Simulation summary

At the r²SCAN level, La4RhAg3 (Pmm2) shows a theoretical band gap of 0.00 eV.

When SnS (orthorhombic puckered-layer (Pmcn), Pnma) is measured, the smallest direct gap is 1.28 eV (300 K, polarized reflection/transmission). At the LDA level, TlI-type SnS (remark: doubtful: the gap is so narrow that the bands may be crossed or inverted) shows a theoretical smallest direct gap of 0.564 eV.

According to PBEsol, In3N2As (I4/mmm, tetragonal) has a formation energy of 0.41 eV/atom.

According to PBEsol, ScHf5N4 (C2/m, monoclinic) has a formation energy of -1.63 eV/atom.

According to PBEsol, a free-standing 2D crystal of Cd2SeTe has a density of states within about 0.2 eV of the Fermi level of 0.239 states/eV per atom.

According to LDA, Cu5Si (P-62m, hexagonal) has a formation energy of -0.08 eV/atom.

According to r²SCAN, Nb2RuIrO8 (Imm2, orthorhombic) (+1.5% biaxial strain in the (001) plane) has a magnetic moment of 0.08 μB/atom.

According to PBEsol, TiMnAu6 (P4/mmm, tetragonal) has a magnetic moment of 0.72 μB/atom.